Simulation summary

Formula & Symmetry & System & Functional & Remark & Result & expt. \\
\hline
LaAgO3 & Pm-3m & - & GGA-PBEsol & - & lattice constant a 4.032 Å; density 7.467 g/cm³; mean distance to the nearest neighbour 2.183 Å & - \\
A-lanthanum(III) oxide & - & ε$_{biax}$ = -1.6% in the (0001) plane & r2SCAN meta-GGA & doubtful & mean electron mass 1.36 electron masses & - \\
NaO$_{5}$V$_{2}$ & Pmn2$_{1}$, no. 31 & - & PBE+U & - & energy of formation -2.41 eV per atom & - \\
MoS$_{2}$Se$_{2}$W & P3m1, no. 156 & ε$_{biax}$ = +0.5% in the (0001) plane & GFN1-xTB (tight binding) & - & hole mass (harmonic mean over directions) 0.642 m_e; energy relative to the unstrained cell 0.569 meV/atom; mean in-plane stress, positive in tension 1.012 GPa & - \\
Ag$_{2}$BrI & C2/m, no. 12 & - & GGA-PBE & - & shortest distance from I to its first shell of neighbours 2.910 Å; longest distance from I to its first shell of neighbours 3.162 Å & - \\
wurtzite zinc(II) selenide & - & ε$_{biax}$ = +2.4% in the (10$\bar{1}$0) plane & PBEsol+D3 & - & volume 22.8 Å³ per atom & unstrained ZnSe (P63mc): volume = 22.39 Å³/atom (diffraction) \\
GeSi$_{3}$ & P3m1, no. 156 & ε$_{biax}$ = +1% in the (10$\bar{1}$0) plane & DFT-LDA & - & energy relative to the unstrained cell 2.372 meV/atom; mean in-plane stress, positive in tension 1.956 GPa & - \\
GaInO$_{6}$Y$_{2}$ & P$\bar{6}$m2, no. 187 & ε$_{biax}$ = -1% in the (0001) plane & PBE0@PBE & - & calculated smallest direct gap 4.942 eV & - \\
wurtzite AlN & P63mc & +1.5% biaxial strain in the (0001) plane & GGA-PBE & - & lowest optical phonon at the zone centre (negative if imaginary) 242.2 cm⁻¹; mean electronic relative permittivity 4.587 & unstrained AlN (P63mc): electronic permittivity = 4.6 \\
K2HgO2 & I4/mmm & -3% biaxial strain in the (110) plane, other dimensions held & GGA-PBEsol & - & calculated smallest direct gap 2.389 eV & - \\
AsGa$_{4}$In$_{2}$P$_{5}$ & Cm, no. 8 & - & PET-OMAD-S+D3(BJ) (machine-learned potential) & - & bulk modulus 76 GPa & - \\
cubic perovskite NbO$_{3}$Sr & Pm$\bar{3}$m, no. 221 & - & GGA-PBEsol & - & lattice constant a 4.013 Å; density 5.873 g/cm³; mean distance to the nearest neighbour 2.173 Å; shortest distance from Nb to its first shell of neighbours 2.006 Å; longest distance from Nb to its first shell of neighbours 2.006 Å & a = 4.02 Å (cubic perovskite) \\
Mo$_{2}$S$_{3}$Se$_{3}$V & P3m1, no. 156 & using the NbMo$_{2}$S$_{3}$Se$_{3}$ cell parameters & PBE+D3(BJ) & - & density of states within about 0.2 eV of the Fermi level 0.200 states/eV per atom; spin polarisation near the Fermi level -49.66 %; largest spin moment on one atom 0.700 μB & - \\
SnSb & P-6m2 & - & DFT-LDA & - & energy of formation 0.10 eV per atom & - \\
MoN$_{2}$Ti & P$\bar{3}$m1, no. 164 & ε$_{biax}$ = +0.5% in the (0001) plane & AM05 & - & mean Fermi velocity 3.331 10⁵ m/s & - \\
Sn2GeSe3 & P-3m1 & - & GGA-PBEsol & - & volume 24.7 Å³ per atom & - \\